DFT results

tetragonal Th2HgP2O2 (space group P4_2/nmc) was studied in HSE, where its formation energy equals -2.21 eV per atom.
Within r²SCAN, triclinic SrHg3Bi (space group P1) is found to have a formation energy of -0.38 eV per atom.
SrRhTl3 (space group I4mm) was studied in r²SCAN, where its formation energy equals -0.26 eV per atom.
orthorhombic AcTh2N3 (space group Immm) was studied in GGA-PBEsol, where its formation energy equals -1.50 eV per atom.
cubic Ca3PbN (space group Pm-3m) was studied in GGA-PBEsol, where its formation energy equals -0.83 eV per atom.
trigonal CaIn5N2 (space group P-3m1) was studied in r2SCAN+rVV10, where its formation energy equals -0.36 eV per atom.
Within r²SCAN, hexagonal titanium(II) selenide (space group P-6m2) is found to have a formation energy of -1.28 eV per atom. Experiment gives TiSe (phase not stated) a formation enthalpy of -222 kJ/mol (298.15 K, provisional value, uncertainty 42 kJ/mol, phase homogeneity range uncertain, calorimetry).
Within r2SCAN+rVV10, orthorhombic potassium lutetium tetrafluoride (space group Cmcm) is found to have a formation energy of -3.92 eV per atom.
Within r²SCAN, tetragonal Ni2Pd2Be3Al (space group P4/mmm) is found to have a formation energy of -0.55 eV per atom.
Within r2SCAN+rVV10, Sc2Ta4O2Se11 (space group C2/m) is found to have a formation energy of -1.36 eV per atom.
Ba2ThMn2As4 (space group C2/m) was studied in HSE, where its formation energy equals -1.20 eV per atom.
orthorhombic BaSrTiGeO6 (space group Pmmm) was studied in r2SCAN+rVV10, where its formation energy equals -3.00 eV per atom.
orthorhombic scandium monogermanide (space group Cmcm) was studied in r²SCAN, where its formation energy equals -0.90 eV per atom.
orthorhombic sodium tellurate(VI) (space group Cmmm) was studied in r²SCAN, where its formation energy equals -1.51 eV per atom. Experiment gives Na2TeO4 (phase not stated) a formation enthalpy of -1309 kJ/mol, or -1.938 eV/atom.
orthorhombic RbHgAuSe2 (space group Cmme) was studied in r2SCAN+rVV10, where its formation energy equals -0.59 eV per atom.
Within r2SCAN+rVV10, K2PdS2 (space group Immm) is found to have a formation energy of -1.08 eV per atom.
Within r²SCAN, tetragonal ZrAl2Si (space group I4/mmm) is found to have a formation energy of -0.47 eV per atom.
orthorhombic Mn2SnSeS3 (space group Amm2) was studied in r2SCAN+rVV10, where its formation energy equals -0.82 eV per atom.
Au2XeSe (space group P4/nmm) was studied in r2SCAN+D4, where its formation energy equals 0.02 eV per atom.
Within r²SCAN, trigonal CeCu2P2 (space group P-3m1) is found to have a formation energy of -0.86 eV per atom.
demicheleite-(Cl) (bismuth thiochloride) (space group Pnma) was studied in r2SCAN+D4, where its formation energy equals -0.82 eV per atom. In the lab, BiSCl (Pnma) shows a formation enthalpy of -208 kJ/mol (give or take 0.023, at 298 K, from decomposition pressures).
Within PBE+D3, rhombohedral nitronium hexafluorobromate (space group R-3) is found to have a formation energy of -0.82 eV per atom.
Within r²SCAN, cubic LiZrRuGe (space group F-43m) is found to have a formation energy of -0.51 eV per atom.
Within r2SCAN+rVV10, tetragonal RbClF2 (space group P4/mmm) is found to have a formation energy of -1.84 eV per atom.
NbO2F (space group Cc) was studied in r2SCAN+rVV10, where its formation energy equals -3.08 eV per atom.
Within r2SCAN+rVV10, orthorhombic CsBiO2 (space group Pma2) is found to have a formation energy of -1.43 eV per atom.
Within r²SCAN, hexagonal Ti4InC2S (space group P-6m2) is found to have a formation energy of -1.11 eV per atom.
tetragonal AgInGeSe4 (space group I-4) was studied in r2SCAN+rVV10, where its formation energy equals -0.42 eV per atom.
cubic Ba2RhH6 (space group Fm-3m) was studied in r²SCAN, where its formation energy equals -0.65 eV per atom.
Within r²SCAN, tetragonal TiNb4MoSn2 (space group P-4m2) is found to have a formation energy of -0.22 eV per atom.
Within r2SCAN+rVV10, LiBF4 (space group Cc) is found to have a formation energy of -3.17 eV per atom. Measurements on LiBF4 (P3121) find a formation enthalpy of -1838.4 kJ/mol (298 K).
Within r²SCAN, rhombohedral MgMo3N4 (space group R-3m) is found to have a formation energy of -0.77 eV per atom.